{"compound": "fluorite NpO2", "system": "Ta-on-Np substitution, on 1 of 8 sublattice sites", "method": "HSE06 hybrid DFT", "theoretical largest energy gap near the Fermi level [eV]": 2.046, "theoretical HOMO-LUMO energy gap ΔE_HL [eV]": 0.236, "net spin magnetization integrated over the cell [μ_B]": 22, "largest atomic spin magnetic moment [μ_B]": 3.201, "experimental value": "NpO2 (Fm-3m): band gap = 2.85 eV (film, 295 K, optical absorption)"}
{"compound": "ordered PtSSe0.5Te0.5", "space_group": "Cm, No. 8", "system": "neutral Se-on-Te antisite (site 2 of 2), 36-atom host supercell, chemical potentials taken from the elemental phases", "method": "PET-OMat-S (machine-learned potential)", "remark": "doubtful: it includes the strain energy of another functional's geometry", "E_f [eV]": -0.2}
{"compound": "Ba2AuSb", "space_group": "Fm-3m", "system": "neutral Au-on-Sb antisite, 32-atom cell", "method": "r2SCAN meta-GGA", "remark": "doubtful", "net spin magnetization integrated over the cell [μ_B]": 2}
{"compound": "FePd2Zn", "space_group": "P4/mmm, No. 123", "system": "(110) face, t_film = 3.9 Å", "method": "HSE06 hybrid DFT", "magnetization M [μ_B/atom]": 0.9}
{"compound": "PuPt2Si2", "space_group": "P4/nmm", "system": "(100) surface, 4.2 Å film", "method": "SOGGA", "remark": "not the ground state", "theoretical bandgap [eV]": 0.0}
{"compound": "Ni6AgIn4Bi", "space_group": "Imm2, No. 44", "system": "Co-on-Ni substitution (site 1 of 2), on 1 of 18 sublattice sites", "method": "r2SCAN meta-GGA", "cell length a [angstrom]": 5.210, "b lattice parameter [angstrom]": 8.755, "c-axis length [angstrom]": 9.004, "doped-site bond distance d_avg, averaged over the 10 nearest neighbours [angstrom]": 2.620, "change in average atomic volume [%]": -0.085}
{"compound": "CaAlGeO4F", "space_group": "C2/c", "method": "SevenNet-l3i5 (machine-learned potential)", "arithmetic mean of the Voigt and Reuss shear moduli [GPa]": 59.82, "Hill-averaged Young's modulus [GPa]": 151.3, "maximum zone-centre vibrational frequency of the computational cell [cm-1]": 815.9, "Voigt-Reuss-Hill Poisson ratio ν_VRH": 0.265, "aggregate compressional wave velocity V_P [km/s]": 6.920, "transverse sound velocity v_t of the polycrystalline aggregate [km/s]": 3.916}
{"compound": "Ca3ZnAl3Sn2", "space_group": "P-62m, No. 189", "method": "DFT (PBEsol)", "volume per atom [Å^3/atom]": 23}
{"compound": "CaMnFeGe2", "space_group": "I-4m2, No. 119", "system": "(100) face, t_film = 7.7 Å", "method": "DFT (PBEsol)", "mean nearest-neighbour distance [angstrom]": 2.470, "slab thickness between the outermost nuclei [angstrom]": 6.130, "minimum nearest-neighbour distance [angstrom]": 2.323}
{"compound": "SrCaMgAsSb", "space_group": "Cmc21, No. 36", "method": "DFT (PBEsol)", "minimum optical phonon frequency ω_min at the Γ point (imaginary modes negative) [cm-1]": 56.28}
{"compound": "Hf2MoRu", "space_group": "P4/mmm, No. 123", "system": "(110) face, t_film = 11.4 Å", "method": "mBEEF", "average DOS within approximately ±0.2 eV of the Fermi level [states/eV per atom]": 1.113}
{"compound": "ordered Hg0.8Zn0.2Se0.4Te0.6", "space_group": "Imm2, No. 44", "system": "(100) face, t_film = 4.4 Å", "method": "PET-MAD-S 1.6 (machine-learned potential)", "E_surf [J/m^2]": 0.2}
{"compound": "CaGa2P2O7", "space_group": "R32", "method": "HSE06 hybrid DFT", "theoretical bandgap [eV]": 5.0}
{"compound": "ordered In0.75Ga0.25P0.25Sb0.75", "space_group": "R3m, No. 160", "system": "(11-20) face, t_film = 8.8 Å", "method": "r2SCAN meta-GGA", "conduction band minimum below the vacuum level [eV]": 3.8}
{"compound": "NaBa3SbO6", "space_group": "R-3c", "system": "neutral Na-on-Sb antisite, 44-atom cell, from the pure elements", "method": "PET-OMat-S+D3(BJ) (machine-learned potential)", "E_f [eV]": 8.0}
{"compound": "Cs2CdGeTe4", "space_group": "I-42m, No. 121", "method": "PET-MAD-S 1.6 (machine-learned potential)", "volume per atom [Å^3/atom]": 39}